DFT results

Crystal & Space group & Case & Theory & Remark & Calculated band gap [eV] & experiment \\
\hline
gamma-CuCl(1 1 0) & - & 9.4 Å thick layer & HSE & - & 2.71 & bulk CuCl (F-43m): band gap = 3.4 eV \\
BaCdAsF & P4/nmm & (100) surface, 8.8 Å film & PBE0@PBE & - & 2.19 & - \\
CuPt-ordered InAs0.5Sb0.5 & - & - & HSE & - & 0.00 & InAs0.5Sb0.5 (alloy, zinc blende, F-43m): band gap = 0.11 eV (film, 5 K, magneto-infrared transmission) \\
ordered W0.5Mo0.5Se2 & Cc & - & HSE06@PBE & - & 1.26 & W0.5Mo0.5Se2 (monolayer, P63/mmc): optical gap = 1.57 eV (monolayer, 300 K, photoluminescence) \\
ferroelectric orthorhombic ZrO2(1 0 0) & - & 5.3 Å thick layer & GGA-PBEsol & doubtful: the cells may differ in a second way, such as a distortion that only some of them made, so their differences needn't come from the stated change & 3.76 & bulk ZrO2 (phase not stated): band gap = 5.7 eV (approximate) \\
ordered In0.5Al0.5P0.5As0.5 & R3m & - & HSE & - & 1.41 & - \\
ScGe2SbSe5 & P3m1 & - & LDA & - & 0.57 & - \\
TiTa2(0001) & P-3m1 & 11.3 Å thick layer & vdW-DF2 & - & 0.00 & - \\
HfCoNiSi2(1 0 0) & I-4m2 & 7.5 Å thick layer & GGA-PBE & - & 0.00 & - \\
BaSe2(0 1 0) & C2/c & 12.0 Å thick layer & GGA-PBE & - & 0.69 & - \\
ordered Hg0.5Zn0.5O & P3m1 & - & GGA-PBEsol & - & 0.00 & - \\
Pb3SSeTe & P3m1 & - & HSE & - & 0.99 & - \\